Measurements on Rb2Te (phase not stated) find a band gap of 3.3 eV. Calculations on antifluorite Rb₂Te [Fm3̄m, cubic] with r2SCAN+rVV10 yield a calculated band gap of 2.22 eV.

Calculations on TaNb3Be4B4 [P-6m2] with r2SCAN yield a calculated band gap of 0.00 eV.

Calculations on MgN₄SrZr₂ [R3̄m, rhombohedral] with HSE06 yield a calculated band gap of 1.49 eV.

With HSE06, we obtain for Ga₃H₄K₄MnO₁₂ [P4̄, tetragonal] a calculated band gap of 1.87 eV.

With PBEsol, we obtain for Sr2FeGaAsO3 [P4/nmm] a calculated band gap of 0.00 eV.

Calculations on O₅Pt₂W [I4₁/a, tetragonal] with r2SCAN yield a calculated band gap of 0.67 eV.

With r2SCAN, we obtain for Ba3Sr2LaTi6H6O12 [P-6m2] a calculated band gap of 0.00 eV.

Calculations on Bi2GeS5 [Cmc21] with r2SCAN+rVV10 yield a calculated band gap of 1.15 eV.

Calculations on PbSe₃Ti [Pnma, orthorhombic] with G0W0 with spin-orbit coupling yield a calculated band gap of 0.75 eV.

Calculations on Mn₂Sb₂Zn [Amm2, orthorhombic] with r2SCAN yield a calculated band gap of 0.00 eV.

With r2SCAN+rVV10, we obtain for As₂Ni₂Zn [I4/mmm, tetragonal] a calculated band gap of 0.00 eV.

Experiment gives GeSe (Pnma) a band gap of 1.13 eV (single crystal, room-temperature absorption). With HSE06, we obtain for GeSe [Pm, monoclinic] a calculated band gap of 0.54 eV.